Simulation summary

We ran DFT-r2SCAN on V3C2 (space group R-3c) and found that its volume is 10.2 Å³/atom.
When Li5ZnCu (space group C2) is calculated with r2SCAN+D3(BJ), the theoretical band gap is 0.00 eV.
When SrCa5Se6 (space group C2/m) is calculated with DFT-r2SCAN, the formation energy is -2.33 eV/atom.
We ran HSEsol on Cu2ZnBr4(101) (space group I-42m) (10.0 Å film) and found that its ionization potential is 6.66 eV.
When neutral interstitial Ti in Ti2Se3 (space group P2_1/m) (30-atom cell) is calculated with DFT-PBEsol, the density of states within about 0.4 eV of the Fermi level is 0.700 states/eV per atom.
We ran PET-MAD-S 1.6 (machine-learned potential) on Ti2TaMo6 (space group C2/m) and found that its volume is 16.0 Å³/atom.
When Y6S3Te5Se (space group Cm) is calculated with rev-vdW-DF2, the volume is 30.2 Å³/atom.
We ran vdW-DF3-opt2 on V6TeSe3 (space group Amm2) (remark: doubtful: it includes the strain energy of another functional's geometry) and found that its energy of mixing from V3Te2 and V3Se2 in the I4/mmm structure is 4.908 meV/atom.
When the (100) surface of MnZn2N3 (space group Cmc21) (9.4 Å film) is calculated with DFT-HSE06 (remark: not the ground state), the largest spin moment on one atom is 1.890 μB.
When Sr3As2(100) (space group Immm) (9.1 Å film) is calculated with r2SCAN+rVV10, the work function is 2.98 eV.
When GaAl2B2As5(11-20) (space group R3m) (3.8 Å film) is calculated with r2SCAN+D4, the ionization potential is 5.64 eV.
We ran MACE-MPA-0 (machine-learned potential) on a Ru-on-Co substitution (site 2 of 2) in CaCo2P2 (space group P3_221) (1 in 12) and found that its substitution energy is 0.16 eV.
When a Cd-on-Zn substitution (site 2 of 3) in Sr2AuZn4Sn3 (space group C222) (1 in 12) is calculated with AM05 (remark: doubtful: it includes the strain energy of another functional's geometry), the substitution energy is 0.05 eV.
We ran DFT-PBEsol on Ti2TaAl3(010) (space group Cmmm) (5.9 Å film) and found that its density of states within about 0.2 eV of the Fermi level is 0.933 states/eV per atom.
When CeTi2O6 (space group P-31m) is calculated with DFT-PBEsol, the volume is 12.0 Å³/atom. Measurements on CeTi2O6 (C2/c) find a volume of 12.28 Å³/atom (diffraction).
When LaScNiP2(10-10) (space group P6_3mc) (10.4 Å film) is calculated with DFT-PBEsol, the surface energy is 1.91 J/m2.
When a Ti-on-Fe substitution in Fr2NaFeCl6 (space group Fm-3m) (1 in 4) is calculated with DFT-r2SCAN, the lattice constant a is 10.46 Å, the mean distance from the doped site to its 6 nearest neighbours is 2.370 Å and the change in volume per atom is 0.399 %.
When AgTeI (space group C2/m) is calculated with DFT-PBEsol, the theoretical band gap is 0.55 eV.
We ran PET-OMat-S (machine-learned potential) on TiTa4Mn5 (space group P4/mmm) and found that its elastic constant C44 is 72.10 GPa, its Poisson's ratio (Hill average) is 0.306, its longitudinal speed of sound in a polycrystal is 5.272 km/s, its transverse speed of sound in a polycrystal is 2.789 km/s and its elastic Debye temperature is 383.8 K.
When NpAsTe (space group P4/nmm) is calculated with HSE12s, the magnetic moment is 1.26 μB/atom.
We ran DFT-PBEsol on MnPdCo3Ni3 (space group Pm) and found that its volume is 11.3 Å³/atom.
When a neutral In-on-Ga antisite defect in In2GaAsSb2 (space group P-4m2) (24-atom cell, from the pure elements) is calculated with DFT-HSE06 (remark: doubtful: it includes the strain energy of another functional's geometry), the formation energy is 0.07 eV.
We ran r2SCAN+SOC on Hf substituting for Ti (site 2 of 2) in Ti3NiS6 (space group P-31c) (1 in 12) and found that its density of states within about 0.4 eV of the Fermi level is 0.444 states/eV per atom.
When Hf4CN(010) (space group Cmmm) (11.3 Å film) is calculated with DFT-r2SCAN, the mean distance to the nearest neighbour is 2.221 Å, the distance between the film's outermost nuclei is 10.40 Å and the shortest distance between two atoms is 2.176 Å.
We ran DFT-r2SCAN on a neutral Zr-site vacancy (15-fold site) in Zr10MnSb5 (space group C2) (32-atom cell) and found that its mean outward shift of the defect site's first shell of neighbours is 0.002 Å and its largest shift of a host atom is 0.108 Å.
When ZrV4Ru5 (space group P4/mmm) is calculated with GAM (remark: doubtful: it includes the strain energy of another functional's geometry), the formation energy is -0.26 eV/atom.
We ran DFT-r2SCAN on the (11-20) surface of NaSe (space group P63/mmc) (4.7 Å film) and found that its surface energy is 0.35 J/m2.
When Mg3Ni2Ga (space group Fd-3m) is calculated with SCAN, the density of states within about 0.4 eV of the Fermi level is 0.445 states/eV per atom.
When FeCo6NiPd (space group Cm) is calculated with optB88-vdW, the theoretical band gap is 0.00 eV.
We ran DFT-PBEsol on YZn2Ga2 (space group I4/mmm) and found that its bulk modulus is 88 GPa.
We ran DFT-PBEsol on Ti3VAl2C2 (space group P-3m1) and found that its bulk modulus is 153 GPa.
When a neutral Se vacancy in Pb4S3Se (space group Cmmm) (32-atom cell) is calculated with DFT-r2SCAN, the mean outward shift of the defect site's first shell of neighbours is -0.114 Å and the largest shift of a host atom is 0.129 Å.